Q: What does HSE06 hybrid DFT give for Ga3P2As in Imm2 (on the lattice of Al3P2As)?
A: The calculated minimum direct band gap is 2.203 eV.

Q: What does HSE06 hybrid DFT give for trigonal BaZrSb<sub>2</sub>O<sub>8</sub> in P-3m1 (keeping the BaZrP<sub>2</sub>O<sub>8</sub> lattice)?
A: The calculated minimum direct band gap is 4.669 eV.

Q: What does HSE06 hybrid DFT give for Ag2CdSnTe3Se in Cm?
A: The calculated minimum direct band gap is 0.528 eV.

Q: What does DFT (PBEsol) give for monoclinic Au<sub>4</sub>Zr<sub>2</sub>Se<sub>3</sub>S<sub>3</sub> in Cm (remark: doubtful: the gap is so narrow that the bands may be crossed or inverted)?
A: The calculated minimum direct band gap is 0.237 eV.

Task: estimate the HSE06 hybrid DFT result for monoclinic PbCd<sub>2</sub>ZnSe<sub>4</sub> in Pm (+1.2% equibiaxial strain in (001)).
Answer: calculated minimum direct band gap 1.991 eV, total energy per atom referenced to zero strain 1.125 meV/atom and direction-averaged in-plane stress σ<sub>ip</sub> (positive for tension) 0.515 GPa

Task: estimate the DFT-LDA result for hexagonal LiBa<sub>2</sub>AgSb<sub>2</sub> in P-6m2.
Answer: calculated minimum direct band gap 0.589 eV

Task: estimate the MS1 result for tetragonal BeMgZn<sub>2</sub>S<sub>4</sub> in P-42m (-1% equibiaxial strain in (100)).
Answer: calculated minimum direct band gap 3.555 eV

Task: estimate the DFT (PBEsol) result for tetragonal Ca<sub>2</sub>SiTe<sub>4</sub> in I-42m.
Answer: calculated minimum direct band gap 1.334 eV

Task: estimate the evGW0@r2SCAN result for stannite CuZn<sub>2</sub>GaSe<sub>4</sub> in I-42m.
Answer: calculated minimum direct band gap 1.579 eV

Q: What does DD-r2SCANH give for GaAl2As2Sb in I-4m2?
A: The calculated minimum direct band gap is 1.753 eV.

Task: estimate the HISS+SOC result for trigonal GaAl<sub>3</sub>N<sub>2</sub>P<sub>2</sub> in P3m1.
Answer: calculated minimum direct band gap 0.517 eV

Task: estimate the HSE06+D3(BJ) result for rhombohedral InSc<sub>3</sub>SeTe<sub>5</sub> in R3m.
Answer: calculated minimum direct band gap 1.718 eV

Task: estimate the DFT (PBEsol) result for tetragonal CsCaH<sub>2</sub>F in P4/mmm.
Answer: calculated minimum direct band gap 2.788 eV

Task: estimate the HSE06 hybrid DFT result for cubic ZrRuFeSn in F-43m (uniaxially strained by +0.8% along [110]).
Answer: calculated minimum direct band gap 1.245 eV

Task: estimate the HSE06 hybrid DFT result for cubic LiNbOsSn in F-43m.
Answer: calculated minimum direct band gap 1.909 eV and hole conductivity effective mass (directional harmonic mean) 0.441 mₑ

Q: What does QSGW give for LiSrAs in P-6m2?
A: The calculated minimum direct band gap is 2.005 eV.

Task: estimate the DFT-LDA result for wolframite InTaO<sub>4</sub> in P2/c (uniaxially strained by +0.5% along [010]).
Answer: calculated minimum direct band gap 3.739 eV

When MgZn2O3 (alloy, P63mc) is measured, the band gap is 3.99 eV (film, optical transmission).
Task: estimate the DFT-LDA result for trigonal MgZn<sub>2</sub>O<sub>3</sub> in P3m1 (+3% equibiaxial strain in (0001)).
Answer: calculated minimum direct band gap 1.254 eV

Q: What does revM11 give for PF5 in P63/mmc (at 1.5 GPa)?
A: The calculated minimum direct band gap is 15.94 eV.

In experiments on unstrained MgTe (F-43m), the band gap is 3.5 eV (quoted in the Experimental column of Table 1).
Q: What does v2-sregTM give for rhombohedral MgTe in R-3m (-0.5% equibiaxial strain in (0001))?
A: The calculated minimum direct band gap is 2.641 eV.

Task: estimate the HSE06 hybrid DFT result for trigonal NaKTa<sub>2</sub>S<sub>4</sub> in P-3m1.
Answer: calculated minimum direct band gap 1.929 eV

Task: estimate the HSE06 hybrid DFT result for monoclinic Zn<sub>3</sub>Pb<sub>2</sub>SiP<sub>6</sub> in C2.
Answer: calculated minimum direct band gap 0.680 eV

Task: estimate the DFT (PBEsol) result for tetragonal BeZnO<sub>2</sub> in I-42d (+0.5% equibiaxial strain in (100)).
Answer: calculated minimum direct band gap 2.726 eV

Q: What does PBE0 give for orthorhombic BeCd<sub>2</sub>O<sub>3</sub> in Imm2 (keeping the BeZn<sub>2</sub>O<sub>3</sub> lattice)?
A: The calculated minimum direct band gap is 2.990 eV.